Simulation summary

[r²SCAN] ordered Ga0.5In0.5S0.5Se0.5 in No. 160 (remark: doubtful: the cell's symmetry or starting geometry may have kept it from a lower structure): volume = 22 Å³ per atom
[r²SCAN] LaAgW2O8 in No. 82: volume = 14 Å³ per atom
[GGA-PBEsol] ordered Mg0.2Cd0.4Hg0.4Se in No. 119, ε_[110] = -1.2%, uniaxial: volume = 28 Å³ per atom
[DFT-LDA] ZnCdGeSe4 in No. 82: volume = 25 Å³ per atom
[AM05] ordered NaGaS0.5Se1.5 in No. 5: volume = 26 Å³ per atom
[GGA-PBEsol] IrO2 in No. 136, ε_[001] = +3%, uniaxial: volume = 11 Å³ per atom [experimental value: unstrained IrO2 (P42/mnm): volume 10.68 Å³/atom (diffraction)]
[PET-MAD-S 1.6 (machine-learned potential)] powellite (CaMoO4): volume = 13 Å³ per atom [experimental value: volume 12.99 Å³/atom (298 K, diffraction)]
[HSE] HfPd2Ag in No. 123: volume = 17 Å³ per atom
[SevenNet-0+D3(BJ) (machine-learned potential)] La2InFeO6 in No. 148 (remark: not the ground state): volume = 13 Å³ per atom
[PET-OMat-S (machine-learned potential)] Zr3In in No. 47: volume = 23 Å³ per atom [experimental value: Zr3In (Pm-3m): volume 22.18 Å³/atom (diffraction)]
[r2SCAN+rVV10] MnRu4Ga3 in No. 166 (remark: not the ground state): volume = 13 Å³ per atom
[vdW-DF3-opt1] AgHg2AlS4 in I-42m: volume = 23 Å³ per atom
[r²SCAN] Rb2VCl3F in No. 71, ε_[001] = +1.6%, uniaxial (remark: not the ground state): volume = 26 Å³ per atom
[GAM] KAg3ZrSe4 in No. 215: volume = 33 Å³ per atom
[DFT-LDA] WRu3Ge4 in No. 146: volume = 14 Å³ per atom
[PET-OMAD-S (machine-learned potential)] TaNb2N3 in No. 123: volume = 12 Å³ per atom
[Stillinger-Weber (force field)] ordered CdS0.6Te0.4 in No. 119, ε_[001] = -0.75%, uniaxial: volume = 28 Å³ per atom
[HISS+SOC] Ga5AsSb4 in Cm: volume = 27 Å³ per atom
[HSE] Ca2PdAuP2 in No. 38: volume = 20 Å³ per atom
[HSE] TaAl2 in No. 59: volume = 17 Å³ per atom
[GGA-PBEsol] GeSi7 in P3m1, -1.5% biaxial strain in the (10-10) plane: volume = 20 Å³ per atom
[r2SCAN+SOC] SrYGa in No. 139: volume = 32 Å³ per atom
[SCAN] TiIrPt2 in P4/mmm: volume = 14 Å³ per atom
[PET-MAD-S 1.6 (machine-learned potential)] BeO in P42/mnm: volume = 7 Å³ per atom [experimental value: volume 6.97 Å³/atom (diffraction)]